DFT results

| formula | symmetry | system | measured | method | remark | result |
|---|---|---|---|---|---|---|
| InGa2PAs2 | Cm, No. 8 | S substituting for As (SAs) (next to 3 Ga and 1 In), 1 in 12 | - | HSE06 | - | calculated largest spacing between adjacent energy levels near the Fermi level 0.969 eV; calculated electronic gap between occupied and empty levels 0.000 eV |
| beta-CuB4O7 | - | Ge substituting for B (GeB) (site 2 of 2), 1 in 16 | - | DD-RSH-CAM | doubtful | calculated largest spacing between adjacent energy levels near the Fermi level 4.512 eV |
| 2H-MoSe2 | - | - | band gap 1.2 eV (single crystal, optical absorption) | SG4 | - | calculated largest spacing between adjacent energy levels near the Fermi level 0.864 eV; calculated electronic gap between occupied and empty levels 0.864 eV |
| Cs2NiAs2 | C2/c | Bi substituting for As, 1 in 12 | - | HSE12s | doubtful: the step to a band edge, which was taken from another method's bands, may not hold here | calculated largest spacing between adjacent energy levels near the Fermi level 1.776 eV; calculated electronic gap between occupied and empty levels 1.776 eV |
| wattersite (CrHg5O6) | - | - | - | HSE06 | - | calculated largest spacing between adjacent energy levels near the Fermi level 1.903 eV; calculated electronic gap between occupied and empty levels 1.903 eV |
| NiB2O4 | C2/c, No. 15 | Br substituting for O (BrO) (site 1 of 2), 3.12% Br | - | r2SCAN | not the ground state | calculated largest spacing between adjacent energy levels near the Fermi level 1.706 eV; calculated electronic gap between occupied and empty levels 0.030 eV |
| rhombohedral perovskite BiAlO3 | - | - | - | HSE06 | - | calculated largest spacing between adjacent energy levels near the Fermi level 4.014 eV; calculated electronic gap between occupied and empty levels 4.014 eV |
| Na3Mn2SbO6 | C2/m, No. 12 | neutral Mn vacancy (VMn), 48-atom cell | - | vdW-DF2 | - | calculated largest spacing between adjacent energy levels near the Fermi level 0.344 eV; calculated electronic gap between occupied and empty levels 0.344 eV |
| MgZnSn3O8 | Cm, No. 8 | neutral O vacancy (VO) (site 1 of 6), 26-atom cell | - | HSE06 | - | calculated largest spacing between adjacent energy levels near the Fermi level 2.467 eV; calculated electronic gap between occupied and empty levels 2.467 eV |
| SiN2 | Pa-3 | Rh substituting for Si, 1 in 16 | - | r2SCAN | - | calculated largest spacing between adjacent energy levels near the Fermi level 3.609 eV; calculated electronic gap between occupied and empty levels 0.307 eV |
| post-perovskite MgGeO3 | Cmcm | - | MgGeO3 (Pbca): optical gap 5.68 eV (polycrystal, 295 K, diffuse reflectance) | DD-RSH-CAM | - | calculated largest spacing between adjacent energy levels near the Fermi level 6.256 eV; calculated electronic gap between occupied and empty levels 6.256 eV |
| Ga8As7Sb | P3m1, No. 156 | Al substituting for Ga (AlGa) (site 8 of 8), 4.17% Al | - | HSE06 | doubtful: differences from other cells or methods may come from unequal k-meshes, smearings or other settings | calculated largest spacing between adjacent energy levels near the Fermi level 0.487 eV; calculated electronic gap between occupied and empty levels 0.487 eV |
| benitoite-type BaSi4O9 | - | B substituting for Si (BSi) (6-fold site), 1 in 8 | - | DD-RSH-CAM | doubtful | calculated largest spacing between adjacent energy levels near the Fermi level 5.449 eV |
| Ga2Se2Te | I41md, No. 109 | P substituting for Se (PSe), 1 in 12 | - | BEEF-vdW | - | calculated largest spacing between adjacent energy levels near the Fermi level 1.533 eV; calculated electronic gap between occupied and empty levels 0.000 eV |
| In7Te10 | R32, No. 155 | Cu substituting for In (CuIn) (site 3 of 3), 1 in 14 | - | r2SCAN | - | calculated largest spacing between adjacent energy levels near the Fermi level 1.161 eV; calculated electronic gap between occupied and empty levels 1.161 eV |
| α-PbO2-type CaCl2 | - | - | CaCl2 (Pnnm): band gap 10.5 eV (single crystal, XPS and quantum yield) | HSE06 | - | calculated largest spacing between adjacent energy levels near the Fermi level 7.055 eV; calculated electronic gap between occupied and empty levels 7.055 eV |